Calculated properties

crystal; space group; theory; result; expt.
hauerite (manganese disulfide); Pa-3; AM05; total magnetic moment per atom 0.33 Bohr magnetons per atom; -
alpha-quartz germania; -; r2SCANh; E_form -1.78 eV atom⁻¹; formation enthalpy = -131.7 kcal/mol, or -1.904 eV/atom (quartz type)
gamma titanium aluminide; -; OFR2; "lattice constant a 2.801 Å; unit-cell edge length c 4.045 Å"; TiAl (tetragonal P4/mmm): a = 2.831, c = 4.067 Å (phase in multiphase Ta-doped Ti-Al alloy, XRD Rietveld refinement)
B19 TiPt; Pmma; r2SCAN, corrected for spin-orbit coupling; E_form -0.99 eV atom⁻¹; -
NaCl-type cesium fluoride; -; optB88-vdW; "elastic stiffness coefficient c33 55.4 GPa; elastic stiffness coefficient c44 6.9 GPa; elastic stiffness coefficient c66 6.9 GPa"; C44 = 7.03 GPa (NaCl structure, single crystal, 298 K, adiabatic, ultrasonic)
Tl3AsS4; Pnma; r2SCAN0; calculated VBM–CBM gap 3.44 eV; band gap = 1.8 eV
LuPd3; Pm-3m; r²SCAN; E_form -0.91 eV atom⁻¹; -
KAg2SbS3; P-1; PBEsol; average volume per atom 24.0 A^3/atom; volume = 24.70 Å³/atom (293 K, diffraction)